1. AgAsSe (Pnma): DFT (r2SCAN) volume 25.6 Å³ per atom
2. post-perovskite calcium iridate: DFT (r2SCAN) formation enthalpy -1.91 eV atom⁻¹
3. Sr3AlO4F (I4/mcm): diffusion Monte Carlo on cohesion (with LDA's fixed nodes, against r²SCAN) DMC correction to E_coh -0.04 eV atom⁻¹
4. 1T-TiTe2 (P-3m1): vdW-DF3-opt2 magnetization M 0.00 μ_B/atom
5. BT2 (BaTi2O5) (Pnma): DFT (r2SCAN) calculated band gap Eg 3.30 eV; vs expt.: BaTi2O5 (C2): band gap 3.4 eV (single crystal, optical absorption edge)
6. Cd4TeSe3 (P-43m): HSE06+D3 calculated Eg (direct) 1.46 eV, volumetric mass density 5.81 g/cc, energy relative to the most stable decomposition products 12 meV per atom
7. Ti4Ir3 (I4/mmm): DFT (r2SCAN) (remark: the magnetic order is undecided) site magnetic moment (max.) 0.17 μ_B, spontaneous magnetization 0.07 T, spin polarization ratio at the Fermi energy (absolute value) 16 %, E(lowest non-FM order) − E(FM) 1 meV per magnetic atom
8. Hf4NiGa (P4/mcc): DFT (r2SCAN) volumetric mass density 12.45 g/cc, energy relative to the most stable decomposition products 26 meV per atom, cohesive energy per atom 5.87 eV atom⁻¹, total DOS at the Fermi energy 0.92 per eV per atom
9. LaNiGa (Pnma), (010) surface, no spin: DFT (r2SCAN) γ_surf 1.01 J/m^2
10. Mg2ZnAs2 (P3m1): DFT (r2SCAN) volume 20.0 Å³ per atom
11. Ti2Mn4Al3 (I4/mmm): DFT (r2SCAN) formation enthalpy -0.26 eV atom⁻¹
12. CuAu-type NiPt: OFR2 magnetization M 0.53 μ_B/atom; vs expt.: NiPt (disordered, Fm-3m): saturation moment per atom 0.25 μB (disordered, vibrating sample magnetometer)
13. FeNbO4 (I41md): r²SCAN+U magnetization M 0.00 μ_B/atom
14. MgBeSi2P4(100) surface (I-4): r²SCAN+rVV10 IP 5.03 eV
15. Ni2MnIn (Fm-3m): r²SCAN+DMFT at 600 K with a fixed double counting, paramagnetic charge gap of the paramagnetic DMFT solution 0.0 eV, largest unscreened (instantaneous) local moment along one axis within DMFT 3.77 μ_B, maximum single-axis long-lived local moment of the paramagnetic phase from DMFT 3.63 μ_B
16. CsY2CuS4 (Cmcm): hybrid DFT (HSE06) calculated band gap Eg 2.01 eV
17. Zn5TeSe4(130) surface (I-4): r²SCAN+rVV10 γ_surf 0.67 J/m^2
18. 1T-hafnium(IV) sulfide(0001) surface (P-3m1): r²SCAN+rVV10 IP 6.68 eV
19. CaPbAl4O8 (Imm2): DFT (r2SCAN) magnetization M 0.00 μ_B/atom
20. lithium calcium germanate (Li2CaGeO4) (I-42m), (001) surface plane: DFT (r2SCAN) γ_surf 0.94 J/m^2
21. zircon-type ZrSiO4: DFT (r2SCAN) B0 226 GPa, shear modulus 106 GPa, Young's modulus E 276 GPa; vs expt.: bulk modulus 224.5 GPa (single crystal, isothermal), shear modulus 109 GPa (zircon, single crystal, 298 K, isotropic average, nonmetamict), Young's modulus 165 GPa (zircon, ceramic, 298 K)
22. Ni2PdP (I-4): DFT (r2SCAN) magnetization M 0.00 μ_B/atom
23. Mn3Si2Se6 (P-31c): DFT (r2SCAN) volumetric mass density 4.67 g/cc, energy relative to the most stable decomposition products 9 meV per atom, cohesive energy per atom 3.83 eV atom⁻¹
24. aluminium antimonide (AlSb): diffusion Monte Carlo on cohesion (with LDA's fixed nodes) DMC cohesive energy 3.35 eV atom⁻¹; vs expt.: cohesive energy 160 kcal/mol